First-principles data

When Br substituting for Se in 2H-NbSe2 (P63/mmc) (1 in 16) is calculated with r2SCAN+D3(BJ), the length of lattice vector a is 3.458 angstrom, the lattice constant c is 12.95 angstrom, the doped-site bond distance d_avg, averaged over the 3 nearest neighbours is 2.719 angstrom and the relative variation of the volume per atom is 0.428 %.

When a neutral Sc-on-Pt antisite in Sc4Pt2AgCu (R-3m) (32-atom cell) is calculated with BEEF-vdW, the D(E) averaged from about 0.4 eV below to about 0.4 eV above EF is 0.866 states/eV per atom.

We ran HSE06 on the (100) monoclinic AlAu8 surface (C2/m, #12) (4.4 Å film) (remark: doubtful: it includes the strain energy of another functional's geometry) and found that its surface energy σ is 0.98 J m⁻².

When a Pt dopant on a Cu site (Pt_Cu) (site 2 of 2) in triclinic Zn10Cu2Mg (P-1, #2) (1 in 4) is calculated with HSE06, the D(E) averaged from about 0.4 eV below to about 0.4 eV above EF is 0.232 states/eV per atom.

When a neutral Pd vacancy (Vac_Pd) (site 1 of 4) in tetragonal Pd9VNb2 (P4/mmm, #123) (24-atom cell) is calculated with r2SCAN+D3(BJ), the D(E) averaged from about 0.4 eV below to about 0.4 eV above EF is 0.665 states/eV per atom, the spin polarisation near the Fermi level is 26.64 %, the net μ_spin per cell is 6.48 μB and the highest spin moment of any atom is 2.375 μB.

We ran PET-OMat-S (machine-learned potential) on a Si dopant on an Al site (Si_Al) in rhombohedral AlZn2AgLa4 (R-3m, #166) (1 in 4) and found that its substitution energy E_sub is -0.54 eV.

When orthorhombic AuCuRb2I2Br4 (Fmmm, #69) is calculated with LDA (remark: doubtful: it includes the strain energy of another functional's geometry), the alloy formation enthalpy from the I4/mmm parent compounds Rb2CuAuI6 and Rb2CuAuBr6 is -2.686 meV/atom.

When a neutral O vacancy (site 4 of 8) in BiMn7O12 (Cm) (40-atom cell, from the pure elements) is calculated with r2SCAN, the formation energy E_f is 4.05 eV.

When cubic BiAu4Ba (F-43m, #216) is calculated with PBEsol, the Poisson's ratio (Voigt–Reuss–Hill average) is 0.380.

When ScP (Fm-3m) is measured, the volume is 18.74 Å³/atom (diffraction). We ran PET-OMat-S (machine-learned potential) on rock-salt scandium monophosphide and found that its atomic volume is 18.8 A^3/atom.

We ran HSE06 on a Sn dopant on a Nb site (Sn_Nb) in rhombohedral caesium hexachloroniobate(V) (R-3m, #166) (1 in 4) (remark: doubtful: it includes the strain energy of another functional's geometry) and found that its substitution energy E_sub is 4.72 eV.

We ran PBEsol on the (001) surface of Rh2Ni3 (Immm) (6.4 Å film) and found that its computed energy gap is 0.00 eV.